Calculated properties

1. Cu1 Ga2 Pd1 (space group Fm-3m): r2SCAN meta-GGA (remark: without LO-TO splitting) highest zone-center phonon frequency 161 cm⁻¹
2. ordered Sc0.5Al0.5N (space group I41/amd), -0.75% biaxial strain in the (001) plane: PET-OMAD-S (machine-learned potential) volume 9.8 Å³ per atom
3. NbZrC (space group P3m1): DFT-LDA volume 14.8 Å³ per atom
4. AuIn (space group I41/amd): r2SCAN meta-GGA density of states within about 0.2 eV of the Fermi level 0.380 states/eV per atom
5. Al3 V1 Zr2 (space group R-3m): HSE12s calculated band gap 0.00 eV
6. As2 B4 P1 Sb1 (space group R3m), +1% biaxial strain in the (11-20) plane: r²SCANh calculated smallest direct gap 2.334 eV, energy relative to the unstrained cell 3.113 meV/atom, mean in-plane stress, positive in tension 3.462 GPa
7. Al1 Fe4 Ga1 Sn2 (space group Pmmm): PBEsol+SOC density of states within about 0.2 eV of the Fermi level 0.928 states/eV per atom, largest spin moment on one atom 0.373 μB, largest orbital moment on one atom, in size 0.023 μB
8. Ag1 C2 Cu1 (space group C2/m), on the lattice of AgCuO2: GGA-PBEsol lowest optical phonon at the zone centre (negative if imaginary) -310.3 cm⁻¹
9. Ag1 Ti1 Zr2 (space group P4/mmm): GGA-PBEsol density of states within about 0.2 eV of the Fermi level 0.828 states/eV per atom, mean Fermi velocity 2.604 10⁵ m/s, shear modulus (Hill average) 43.95 GPa, Young's modulus (Hill average) 116.6 GPa, elastic constant C11 172.3 GPa, elastic constant C12 56.24 GPa
10. C2 Ge2 Si3 (space group R3m), at 2 GPa: GGA-PBEsol volume 14.4 Å³ per atom
11. W2S3Te (space group Pm): r²SCAN+D3(BJ) volume 20.0 Å³ per atom
12. gamma-LiBO2: r2SCAN meta-GGA volume 7.1 Å³ per atom [lab value: LiBO2 (P21/c): volume 9.26 Å³/atom (diffraction)]